| Formula | Space group | Method | Remark | Formation enthalpy [eV/atom] | experiment |
|---|---|---|---|---|---|
| RuCu | No. 65 | GGA-PBEsol | - | 0.42 | - |
| Sr₂ZrTaO₆ | No. 123 | GGA-PBEsol | - | -3.17 | - |
| RhNi₂Au₂B₂ | No. 55 | GGA-PBE | - | 0.06 | - |
| In₆AlP₄As₃ | No. 160 | DFT-LDA | - | -0.25 | - |
| TiTaN₂ | No. 166 | GGA-PBE | - | -1.31 | - |
| HfNb2Fe2Al6 | Pmmn | GGA-PBE | - | -0.33 | - |
| ZrTiSi2 | Cmmm | DFT-LDA | doubtful: it includes the strain energy of another functional's geometry | -0.58 | - |
| Ge₅C₃ | No. 215 | r²SCAN | - | 0.57 | - |
| rhombohedral KNbO3 | R3m | SevenNet-l3i5+D3(BJ) (machine-learned potential) | - | -2.50 | KNbO3 (orthorhombic perovskite, Amm2): formation enthalpy = -1336 kJ/mol, or -2.769 eV/atom (powder, 298 K, oxide melt solution calorimetry with thermochemical cycle) |
| ScGa₂AlO₆ | No. 146 | GGA-PBE | doubtful: it includes the strain energy of another functional's geometry | -2.47 | - |
| YScTi₂O₆ | No. 14 | MACE-MPA-0 (machine-learned potential) | - | -3.18 | - |
| Bi₂Sb₂S₃Te₃ | No. 8 | LAK | doubtful: it includes the strain energy of another functional's geometry | -0.10 | - |
| B₂PSb | No. 160 | BLYP | doubtful: it includes the strain energy of another functional's geometry | 0.14 | - |
| HfWTi₂O₈ | No. 8 | DFT-LDA | - | -3.14 | - |
| CaCoGeO4 | Pnma | PBE+U | - | -2.36 | - |
| HfPtS₄ | No. 10 | DFT-LDA | doubtful: it includes the strain energy of another functional's geometry | -1.01 | - |